| Formula | Space group | Case | Theory | Calculated minimum direct band gap [eV] | expt. |
|---|---|---|---|---|---|
| LiGaSe2 (lithium gallium selenide) | R3m | - | HSE | 0.820 | LiGaSe2 (Pna21): band gap 3.65 eV (single crystal, 298 K) |
| YNbO4 | P21 | (100) surface, 15.3 Å film | GGA-PBEsol | 2.745 | YNbO4 (C2/c): optical gap 4.4 eV (at an unstated temperature, from Tauc plots of transmittance, on a single crystal) |
| Bi2Mg2Sr (11-20) | P-3m1 | 4.8 Å thick layer | HSE06@PBE | 1.753 | - |
| BiCdO2Br | P2_1/m | - | HSE | 3.981 | - |
| Sn3S2Se4 | R3 | sheet, 1 layer | HSE06@PBE | 1.983 | - |
| diamond-cubic germanium (0 0 1) | Fd-3m | 7.1-Å-thick slab passivated with hydrogen | PBE0@PBE | 3.059 | - |
| ZrO2 (zirconia) | P4_2/nmc | - | GGA-PBEsol | 4.123 | ZrO2 (tetragonal, P42/nmc): smallest direct gap 5.87 eV (film, nanostructure, 5 nm layers in Al2O3 nanolaminate, Al2O3 absorption subtracted, optical transmission and reflection) |
| rock-salt yttrium nitride (0 0 1) | Fm-3m | 12.3 Å thick layer | HSE06@PBE | 1.346 | bulk YN (Fm-3m): smallest direct gap 1.45 eV (powder, optical absorption edge) |